DFT results

r2SCAN meta-GGA predicts that GaAl6P2As5 (No. 160) has a volume per atom of 22.2 Å^3/atom.
DFT (PBEsol) gives TbRu2B2 (No. 139) (ε_[110] = -0.5%, uniaxial) a volume per atom of 13.8 Å^3/atom.
DFT (PBEsol) predicts that BaMgGe (No. 216) has a volume per atom of 31.5 Å^3/atom. When BaMgGe (P4/nmm) is measured, the volume is 28.42 Å³/atom (diffraction).
CHGNet 0.3.0 (machine-learned potential) predicts that NbPt2 (No. 71) (ε_[010] = +1%, uniaxial) (remark: doubtful: it relaxed to a cell whose proportions differ from the given one's by over 8%) has a volume per atom of 16.3 Å^3/atom. In the lab, unstrained NbPt2 (Immm) shows a volume of 15.60 Å³/atom (diffraction).
DFT (PBEsol) gives Ba10CaLa (No. 139) a volume per atom of 53.6 Å^3/atom.
r2SCAN+D3(BJ) predicts that Rb3NbSe3Te (No. 160) has a volume per atom of 36.5 Å^3/atom.
DFT-LDA gives Ti6InSn2 (No. 189) a volume per atom of 18.0 Å^3/atom.
r2SCAN meta-GGA predicts that Hf4AlN2Te (No. 187) has a volume per atom of 16.3 Å^3/atom.
DFT-LDA gives wulfenite (lead molybdenum oxide) a volume per atom of 14.0 Å^3/atom. Experimentally, it has a volume of 14.88 Å³/atom (diffraction).
DFT (PBEsol) predicts that Cu2Ga2Al (No. 164) has a volume per atom of 14.7 Å^3/atom.
DFT (PBEsol) predicts that Cs2K2Mg4SbAs3 (I4mm) (+0.75% biaxial strain in the (001) plane) has a volume per atom of 30.3 Å^3/atom.
r2SCAN meta-GGA predicts that Ca2SSe (No. 123) (under biaxial strain of +1.5% in the (001) plane) has a volume per atom of 25.4 Å^3/atom.